Computed values

## Hf2ZrC3 (I4/mmm), (100) surface, 9.8 Å film
optB88-vdW results
calculated band-gap energy: 0.00 eV

## TaMoReSe₆ (Cm), 2D form, 2-layer-thick film
optB88-vdW results
calculated band-gap energy: 0.75 eV

## BaMg₃ (110) surface (Fm3̄m), thickness t = 16.5 Å
r²SCAN results
calculated band-gap energy: 0.00 eV

## FeCu₂Al₄ (I4/mmm)
mTASK results
calculated band-gap energy: 0.00 eV

## Pd₄AuSn (C2/m)
WC results
calculated band-gap energy: 0.00 eV

## Cs₂SnBr₄I₂ (100) surface (I4/mmm), thickness t = 15.9 Å
HSE06 results
calculated band-gap energy: 2.12 eV
experimental value: Cs2SnBr4I2 (alloy, Fm-3m): band gap 1.63 eV (film, from diffuse reflectance spectra)

## ZrTiPt₂Si₂ (R3m)
HSE12s results
calculated band-gap energy: 1.60 eV

## RbO₃ (P2₁/c)
HSE06 results
calculated band-gap energy: 0.00 eV

## Rb₂TeCl₆ (101) surface (I4/m), thickness t = 11.8 Å
HSE06 results
calculated band-gap energy: 3.60 eV
experimental value: bulk Rb2TeCl6 (Fm-3m): optical gap 2.38 eV (300 K, diffuse reflectance)

## GaAlSe₃ (112̄0) surface (R3c), thickness t = 9.7 Å
HSE06 results
remark: doubtful: the cells may differ in a second way, such as a distortion that only some of them made, so their differences needn't come from the stated change
calculated band-gap energy: 2.31 eV

## UAg₂Tl₂Se₄ (C2/m)
HSE06 results
remark: doubtful
calculated band-gap energy: 1.69 eV

## TaMo₂Si₆ (C2/m)
r2SCAN+rVV10 results
calculated band-gap energy: 0.00 eV

## Ti₅NbCo₄ (P4/mmm)
optB88-vdW results
calculated band-gap energy: 0.00 eV

## Mg₈Ag₂In (010) surface (Imm2), thickness t = 14.2 Å
WC results
calculated band-gap energy: 0.00 eV

## Ti₂CoCu (Fm3̄m)
PBEsol results
calculated band-gap energy: 0.00 eV

## CoSn₂, (100) slab, roughly 13 Å in thickness, outermost Sn sites occupied by Zr
HSE12s results
calculated band-gap energy: 0.00 eV

## Ag₂CuGa₂ (I4mm)
PBEsol results
remark: doubtful: it relaxed to a cell whose proportions differ from the given one's by over 8%
calculated band-gap energy: 0.00 eV

## MgZr₃Pt₂PdAl₂ (110) surface (Amm2), thickness t = 6.9 Å
optPBE-vdW results
calculated band-gap energy: 0.00 eV

## Sc₈P₂As₂Bi₃Sb (C2/m)
HSE06 results
calculated band-gap energy: 0.00 eV

## Ti₂WRu (110) surface (P4/mmm), thickness t = 6.5 Å
HSE06 results
calculated band-gap energy: 0.00 eV

## Nb₈V₂Mo, (100) slab, thickness t ≈ 8 Å (ordered-cell indices), Ti substitution at the outermost V sites
optB88-vdW results
calculated band-gap energy: 0.00 eV

## MoIr₃Al₂ (110) surface (P4/mmm), thickness t = 8.1 Å
LDA results
calculated band-gap energy: 0.00 eV

## TaRh₃ (P6₃/mmc)
HISS results
calculated band-gap energy: 0.00 eV

## MgZn₂SSe₂ (112̄0) surface (P3m1), thickness t = 6.0 Å
LDA results
calculated band-gap energy: 2.13 eV

## NbNi2Te2Se (P21/m), sheet, 1 layer
rVV10 results
calculated band-gap energy: 0.00 eV

## ZnTiO3 (P-1), (100) surface, 9.9 Å film
HSE06 results
calculated band-gap energy: 4.99 eV
experimental value: bulk ZnTiO3 (R-3): band gap 3.1 eV

## Mg₈Pd₂Sn₃ (100) surface (Cmmm), thickness t = 13.0 Å
HSE06 results
calculated band-gap energy: 0.00 eV

## Ru₂PtAl₃ (101) surface (P4/mmm), thickness t = 11.4 Å
r2SCAN+SOC results
calculated band-gap energy: 0.00 eV

## AgCu₃ (112̄0) surface (R3̄m), thickness t = 5.3 Å
BEEF-vdW results
calculated band-gap energy: 0.00 eV

## Y₈CoAg₂ (C2/m)
WC results
calculated band-gap energy: 0.00 eV

## Cr₈N (100) surface (P4₂/mnm), thickness t = 12.4 Å
HSE12 results
calculated band-gap energy: 0.00 eV

## MnCo₄Ni₄, (100) slab, thickness t ≈ 11 Å (ordered-cell indices), Pd substitution at the outermost Ni sites
r²SCAN results
calculated band-gap energy: 0.00 eV